DFT results

crystal, symmetry, case, functional, remark, result, expt.
Sr2MgBN3, "P4/mmm, #123", -, optB88-vdW, -, calculated lowest direct band-gap energy E_dir 0.907 eV, -
NaLi2LaP2, "P-3m1, #164", -, BLYP, -, calculated lowest direct band-gap energy E_dir 1.207 eV, -
In5Ga3Te4Se4, P3m1, at 4 GPa, HSE06+D3, -, calculated lowest direct band-gap energy E_dir 0.770 eV, -
zinc-blende BeS, -, "+2% (001) biaxial strain, out-of-plane dimension fixed", DFT-HSE06, -, calculated lowest direct band-gap energy E_dir 6.662 eV; reciprocal of the direction-averaged inverse hole effective mass 0.487 m_0; E(ε) − E(0) 7.815 meV per atom; mean in-plane stress σ_∥ (positive = tensile) 4.293 GPa, -
BiBr3, "R-3, #148", -, HSE06+D3, -, calculated lowest direct band-gap energy E_dir 3.655 eV; Hill-averaged shear modulus G_H 4.07 GPa; Young's modulus (Voigt–Reuss–Hill average) 10.47 GPa; second-order elastic constant C11 21.46 GPa; second-order elastic constant C12 9.58 GPa; second-order elastic constant C13 2.62 GPa, -
BaCaCdSb2, "Cmc2_1, #36", [100] axis strained uniaxially by +3%, DFT-HSE06, -, calculated lowest direct band-gap energy E_dir 0.800 eV; E(ε) − E(0) 5.853 meV per atom; σ_uniaxial (tensile > 0) 1.905 GPa, -
Cu2In2Se2TeS, "P1, #1", -, SCAN, doubtful: the gap is so narrow that the bands may be crossed or inverted, calculated lowest direct band-gap energy E_dir 0.126 eV, -
CaB2O3F2, "P31m, #157", at the lattice parameters of SrB2O3F2, DD-RSH-CAM, -, calculated lowest direct band-gap energy E_dir 10.87 eV, -
chalcopyrite CuBS2, -, +2.25% [110]/[001] shear strain, DFT-HSE06, -, calculated lowest direct band-gap energy E_dir 2.758 eV; E(ε) − E(0) 1.860 meV per atom; shear stress τ 1.880 GPa, "CuBS2 (I-42d): optical gap = 3.61 eV (at an unstated temperature, by diffuse reflectance, on a powder)"
IrPTe, P21/c, -, DFT-PBEsol, -, calculated lowest direct band-gap energy E_dir 0.976 eV, -
TiSeS4, "P2/m, #10", -, r²SCAN0, -, calculated lowest direct band-gap energy E_dir 1.689 eV; median optical excitation energy 3.820 eV, -
PbMg2Se2Te, P3m1, -, B1WC, -, calculated lowest direct band-gap energy E_dir 2.019 eV, -
C8H6N2O2Se4, "P-1, #2", +0.8% equibiaxial strain in (100), r²SCAN+D3(BJ), -, calculated lowest direct band-gap energy E_dir 0.906 eV, -
Tl4CdHgS4, "P2/m, #10", at the lattice parameters of Tl4CdHgSe4, DFT-PBEsol, -, calculated lowest direct band-gap energy E_dir 0.863 eV, -
Rb2K2ZnP2, "R-3m, #166", [1-100] axis strained uniaxially by +1.2%, DFT-r2SCAN, -, calculated lowest direct band-gap energy E_dir 1.351 eV, -
C6H10O6, "C2, #5", pressure: 2 GPa, rev-vdW-DF2, -, calculated lowest direct band-gap energy E_dir 4.150 eV, -
Cu2SiSe3, "Cc, #9", -1.6% equibiaxial strain in (010), DFT-HSE06, -, calculated lowest direct band-gap energy E_dir 1.538 eV; reciprocal of the direction-averaged inverse hole effective mass 0.342 m_0, -
InAl5P2As4, "P3m1, #156", -1.5% equibiaxial strain in (0001), DFT-HSE06, -, calculated lowest direct band-gap energy E_dir 2.041 eV; median optical excitation energy 5.471 eV; E(ε) − E(0) 5.950 meV per atom; mean in-plane stress σ_∥ (positive = tensile) -2.743 GPa, -
SnSeTe, "I2_12_12_1, #24", -, evGW0@r²SCAN, -, calculated lowest direct band-gap energy E_dir 2.450 eV, -
Cs2BaPb2Te4, C2/m, -, DFT-PBEsol, -, calculated lowest direct band-gap energy E_dir 0.856 eV, -
Cs2SiF6, "Fm-3m, #225", +1% equibiaxial strain in (111), sX-LDA, -, calculated lowest direct band-gap energy E_dir 9.248 eV, -
Rb2LaReN4, "I-4, #82", pressure: 1 GPa, DFT-HSE06, -, calculated lowest direct band-gap energy E_dir 2.955 eV, -
Ag4CuAuNb2Te8, I-4m2, -, revPBE0, -, calculated lowest direct band-gap energy E_dir 2.504 eV, -
ordered Ba0.5Sr0.5O, "P-6m2, #187", [11-20] axis strained uniaxially by +1%, WC, -, calculated lowest direct band-gap energy E_dir 2.816 eV, -